DFT results

Compound & Space group & experimental value & Theory & Average volume per atom [Å³ per atom] \\
\hline
Zr3Nb3Sn2Pb & P-62m & - & HSE06 & 21.2 \\
MgZn3S2Te2 & Pmm2 & - & optPBE-vdW & 25.7 \\
Mg2NiSi & P63/mmc & - & PBEsol & 15.5 \\
Nb3Mo3PbSi & R3 & - & r2SCAN & 16.8 \\
Ce2PtRh5B2 & I4/mmm & - & PBEsol & 14.9 \\
Ag2SiSTe2 & Cmc21 & - & HSE06 & 27.1 \\
TiAlCu6 & Pmm2 & - & PET-MAD-S 1.6 (machine-learned potential) & 12.3 \\
SrLaAsS & R3m & - & HSE06 & 28.9 \\
Ba4PbTe5 & I4/mmm & - & r2SCAN & 42.3 \\
CuCd2InS4 & Fmm2 & - & r2SCAN & 23.3 \\
Ti4Cu5Ag & Cmmm & - & PET-OMat-S (machine-learned potential) & 14.6 \\
ZrHg & P4/mmm & volume = 20.65 Å³/atom (diffraction) & r2SCAN & 21.2 \\
Sc6ZnAl5 & Cmmm & - & PBEsol & 18.6 \\
dichromium carbide & I4/mcm & - & r²SCAN-L & 8.9 \\
AlBN2 & P-4m2 & - & r2SCAN & 8.0 \\
Mg2SSe & I-42d & - & PBEsol+D3(BJ) & 23.6 \\
NbMoWPt2Si6 & Cm & - & r2SCAN & 14.5 \\
Ta8Nb5 & P-1 & - & MACE-MPA-0 (machine-learned potential) & 18.3 \\
Na2LaTcN4 & C2 & - & PBEsol & 17.2 \\
Hf2TiSe6 & P-31m & - & rev-vdW-DF2 & 23.7 \\
CsRbAg2SSe & Pm & - & r2SCAN & 37.1 \\
In3GaSc2P6 & C222 & - & PBEsol & 24.5 \\
strontium iodide & R-3m & SrI2 (Pbca): volume = 41.18 Å³/atom (diffraction) & r²SCAN+D4 & 46.5 \\
Tl2HgSiTe4 & I-42m & - & r2SCAN & 32.7 \\
TaNbNi2Si2 & Pmn21 & - & PBEsol & 13.2 \\
Sr2Ag3GaSn4 & P-4m2 & - & PBEsol & 24.6 \\
Pb2Cd2SnSe5 & R-3m & - & PBEsol & 25.5 \\
niobium monoboride & I41/amd & NbB (Cmcm): volume = 11.39 Å³/atom (diffraction) & r2SCAN & 11.4 \\
Ir3Si & I4/mcm & - & SevenNet-l3i5 (machine-learned potential) & 14.0 \\
orthorhombic CaNbO3 & - & - & PBEsol & 12.1 \\
germanium(IV) nitride & I-43d & - & r2SCAN & 11.3 \\
Sr5S4Se & C2/m & - & r²SCAN+D3(BJ)-ATM & 27.8 \\